Computed values

LiTl5Ag4S10 (space group I-4), neutral Ag vacancy, Ag-rich / r²SCAN+rVV10 / formation energy: 1.07 eV
cubic La$_{2}$Po$_{2}$O$_{7}$ (space group Fd$\bar{3}$m) / r²SCAN+rVV10 / density: 7.72 g/cm³ / cohesive energy: 5.40 eV/atom
trigonal CoFe$_{2}$ (space group P$\bar{3}$m1) / r²SCAN / root-mean-square Fermi velocity: 7.77 10⁵ m/s / plasma frequency along a: 6.10 eV / plasma frequency along b: 6.10 eV / plasma frequency along c: 5.88 eV
orthorhombic ZrLa$_{2}$CaO$_{6}$(110) surface (space group Ibca) / r²SCAN / surface energy: 0.96 J/m²
rhombohedral BeRu$_{3}$(0001) surface (space group R$\bar{3}$m) / learned potential, on a structure that it relaxed and DFT didn't / adsorption energy of CO by a learned potential, on a structure that it relaxed and DFT didn't: -1.68 eV
CuCl2 (space group Cmc21) / HSE06+D3 / theoretical least direct gap: 2.59 eV / density: 3.66 g/cm³ / energy above competing phases: 64 meV/atom [expt.: CuCl2 (C2/m): density 3.386 g/cm³ (anhydrous)]
hexagonal Au$_{2}$LuCsSb$_{2}$(0001) surface (space group P6$_{3}$/mmc) / r²SCAN / surface energy: 0.33 J/m²
orthorhombic LuBa$_{2}$H$_{3}$O$_{2}$ (space group Cccm) / r²SCAN+U ΔSCF, scaled to measurement / estimated energy of Ce³⁺'s lowest 4f-5d absorption: 2.11 eV
orthorhombic U$_{2}$Tl$_{2}$O$_{7}$ (space group Imma) / r²SCAN / theoretical least direct gap: 1.99 eV
rhombohedral W$_{3}$Ho$_{2}$O$_{12}$ (space group R$\bar{3}$c) / r²SCAN / formation energy: -2.87 eV per atom
SiAs2Te4 (space group R-3m) / r²SCAN+D4 / formation energy: 0.08 eV per atom
rhombohedral In$_{5}$As$_{4}$P (space group R3m) / HSE06 / theoretical least direct gap: 0.50 eV / theoretical band gap with spin-orbit coupling: 0.38 eV
tetragonal Al$_{2}$Ga$_{2}$Zn$_{11}$HgS$_{16}$Cl$_{4}$ (space group P$\bar{4}$) / r²SCAN+rVV10 / volume: 21.1 Å³ per atom
rhombohedral W$_{2}$NbS$_{5}$Cl (space group R3m) / HSE06+D3 / formation energy: -1.06 eV per atom
La7Ni16 (space group I-42m) / PBEsol / density: 8.60 g/cm³ / states at Fermi level: 0.58 per eV per atom
MgCdTe2 (space group P-4m2) / r²SCAN+rVV10 / formation energy: -0.67 eV per atom
orthorhombic VK$_{2}$RbSe$_{3}$S (space group Pnma) / r²SCAN+rVV10 / shear modulus: 12 GPa / Young's modulus: 29 GPa
Sc2W3O12 (space group R-3c) / r²SCAN / density: 4.22 g/cm³ / energy above competing phases: -7 meV/atom / cohesive energy: 6.68 eV/atom [expt.: Sc2W3O12 (Pbcn): density 4440 kg/m³]
RuBe8Ge7P16 (space group P-4), (102) surface / r²SCAN / surface energy: 1.23 J/m²
rhombohedral Ca$_{2}$P$_{2}$Se$_{6}$ (space group R$\bar{3}$), Si substitutional on P / the study of a defect (r²SCAN+rVV10, against HSE06's band edges) / defect's formation energy in mid-gap, under the growth that favours it: 0.51 eV
tetragonal Na$_{2}$BH$_{4}$Cl (space group I4$_{1}$/a) / r²SCAN+rVV10 / volume: 11.8 Å³ per atom
NiCuZn2 (space group Fm-3m), (331) surface, no spin / r²SCAN / surface energy: 1.60 J/m²
cubic Rh$_{2}$Ga$_{2}$Cu$_{3}$YO$_{12}$ (space group Pn$\bar{3}$) / r²SCAN / bulk modulus: 233 GPa
triclinic InAs$_{3}$O$_{6}$ (space group P$\bar{1}$) / r²SCAN / net magnetic moment: 0.00 μB per atom
orthorhombic Pb$_{2}$Zn$_{3}$PdHf$_{10}$ (space group Amm2) / r²SCAN+rVV10 / formation energy: -0.22 eV per atom
orthorhombic ZrSc$_{4}$N$_{5}$ (space group Immm) / r²SCAN+rVV10 / volume: 11.4 Å³ per atom
monoclinic cerium orthoniobate / HSE06 / theoretical band gap: 2.85 eV [expt.: band gap 3.25 eV (monoclinic fergusonite, powder, 300 K, diffuse reflectance)]
monoclinic SnNb$_{4}$Zr$_{2}$Sc$_{4}$C$_{8}$ (space group P2/m) / r²SCAN / volume: 14.4 Å³ per atom
CuCo2RhTe6 (space group P-31m) / r²SCAN+rVV10 / volume: 21.5 Å³ per atom
orthorhombic Rh$_{2}$AgF$_{7}$ (space group Imma) / HSE06 / theoretical band gap: 1.63 eV
orthorhombic SnGaZnAs$_{3}$ (space group Imm2) / r²SCAN+rVV10 / theoretical band gap: 0.23 eV
hexagonal Ni$_{5}$MnGe$_{3}$(10$\bar{1}$2) surface (space group P6$_{3}$/mcm) / r²SCAN / work function: 4.38 eV